Simulation summary

GaAlAsP (space group Pc), (2+2) SL by GLLB-SC → electron band mass 0.14 m_0
In2AlPSb2 (space group I-4m2) by DFT (PBEsol) → calculated density 4.990 g/cm^3, average nearest-neighbor distance 2.623 Å, unit-cell parameter a 4.362 Å, unit-cell parameter c 18.57 Å, avg. distance from P to its 4 NNs 2.590 Å
Bi2Se2Te, two-dimensional structure, 2L, parallel, top-layer Se over bottom-layer Te by PBE+D3(BJ) → adhesion energy between the two layers 0.416 J m⁻²
ordered GeS0.5Te0.5 (space group Pmc21) by rVV10 → unit-cell parameter a 4.001 Å, length of lattice vector b 4.628 Å, unit-cell parameter c 11.45 Å, calculated density 4.779 g/cm^3, average nearest-neighbor distance 2.553 Å, avg. distance from Te to its 3 NNs 2.813 Å
V2GaP (space group P63/mmc) by PET-MAD-S 1.6 (machine-learned potential) → C44 135.9 GPa, Γ-point frequency of the computational cell's topmost phonon branch 470.4 cm⁻¹
MgFeS2O8 (space group Amm2), (2+2) SL by MACE-MPA-0 (machine-learned potential) → shear modulus (VRH average) 36.82 GPa, Hill-averaged Young's modulus 92.62 GPa, Poisson's ratio (Hill) 0.258, polycrystalline longitudinal sound velocity 5.992 km s⁻¹, polycrystalline shear wave velocity 3.424 km s⁻¹, Debye temperature from elastic wave velocities 494.8 K
CdZnSeS (space group Pmm2), (1+1) SL by DFT (PBE) → avg. distance from S to its 4 NNs 2.481 Å
rutile hafnium(IV) oxide by r2SCAN meta-GGA → calculated E_gap 4.53 eV [lab value: HfO2 (monoclinic, P21/c): band gap 5.7 eV]
In2Ga2Sb3P (space group Cmm2), (1+1) SL by PET-OMAD-S (machine-learned potential) → shear modulus (VRH average) 22.73 GPa, Hill-averaged Young's modulus 59.15 GPa, Γ-point frequency of the computational cell's topmost phonon branch 290.0 cm⁻¹, Poisson's ratio (Hill) 0.301, Vickers hardness HV from an empirical formula 3.432 GPa, polycrystalline longitudinal sound velocity 3.824 km s⁻¹
SbAsSSeI2 (space group Pm), (1+1) SL by PBE+D3(BJ) → avg. distance from Sb to its 3 NNs 2.680 Å, avg. distance from As to its 3 NNs 2.533 Å
Cd4TeSSe2 (space group P2/m), 2 + 2 superlattice by DFT (PBE) → calculated E_gap 0.00 eV
PbBrCl (lead bromide chloride) (space group Cmmm), (1+1) SL by PET-OMAD-S (machine-learned potential) → V/N 35.0 Å3/atom
GaSe (gallium monoselenide), two-dimensional structure, bilayer, parallel stacking, Se over Se by PBE+D3(BJ) → adhesion energy between the two layers 0.196 J m⁻²
GaAs (gallium monoarsenide) (space group R-3m) by PBE+D3 → V/N 23.8 Å3/atom [lab value: GaAs (F-43m): volume 22.59 Å³/atom (diffraction)]
Hf4CN3 (space group C2/m) by PET-OMAD-S (machine-learned potential) → Debye temperature from elastic wave velocities 505.2 K
GaS (gallium monosulfide), two-dimensional structure, bilayer, 180° twist, S on top of Ga by r²SCAN+D3(BJ) → VBM depth below vacuum 6.26 eV
FeCoNi2B4 (space group Pmm2), (1+1) SL by SCAN → magnetic moment 0.24 μ_B/atom
ScGaAlBP4 (space group Pm), 1 + 1 superlattice by RPBE → electron band mass 0.46 m_0
InGaS2, sheet, two layers, turned 180°, S over In by PBE+D3 (remark: doubtful) → electron affinity (EA) 4.83 eV
CoPtNi (space group Imm2) by DFT (PBEsol) → V/N 12.1 Å3/atom
SbGaSe2S, two-dimensional structure, bilayer, 180° twist, Se on top of Sb by PBE+D3(BJ) (remark: doubtful) → electron affinity (EA) 4.87 eV
NbRu2Al (space group P4/mmm) by DFT (PBE) (remark: doubtful: the average over energy may be far from the value at the Fermi level itself, and can even change the other way) → D(E) averaged from about 0.4 eV below to about 0.4 eV above EF 0.334 states/eV per atom
Ga4PAsBiSb (space group Cm), (1+1) SL by DFT-LDA → V/N 25.3 Å3/atom
SnTe2 (tin ditelluride), two-dimensional structure, bilayer, 180° twist, Te on top of Sn by RPBE+D3 → E_vac − EF 5.02 eV
MoS2 (moly disulfide), two-dimensional structure, two monolayers stacked with a 180° twist, sulfur over hollow sites by MS2 → calculated E_gap 1.33 eV
WS2 (tungsten(IV) sulfide), two-dimensional structure, bilayer, parallel stacking, S over S by r²SCAN+rVV10 → electron affinity (EA) 3.92 eV
InScGaAlO6 (space group R3), (1+1) SL by GW (G0W0@PBE) → calculated E_gap 5.20 eV
Li2TaNbO6 (space group R3), (1+1) SL by vdW-DF-C09 → V/N 10.6 Å3/atom
WSTe, two-dimensional structure, 2L, parallel, top-layer S over bottom-layer Te by PBE+D3(BJ) → unit-cell parameter a 3.320 Å, average nearest-neighbor distance 2.523 Å, vertical distance between the top and bottom atoms 10.49 Å, center-to-center interlayer distance 7.087 Å
GeSe2 (germanium(IV) selenide), two-dimensional structure, bilayer, 180° twist, Se above subsurface Se by DFT (PBE) → D(E) averaged from about 0.2 eV below to about 0.2 eV above EF 0.260 states/eV per atom
Cd2AsBr, two-dimensional structure by PBE+D3(BJ) → formation energy from the elements -0.25 eV/atom
Au2AgIn (space group Pmm2) by DFT (PBEsol) → unit-cell parameter a 3.377 Å, length of lattice vector b 4.566 Å, unit-cell parameter c 4.688 Å, calculated density 14.16 g/cm^3, average nearest-neighbor distance 2.873 Å, avg. distance from Au to its 12 NNs 2.978 Å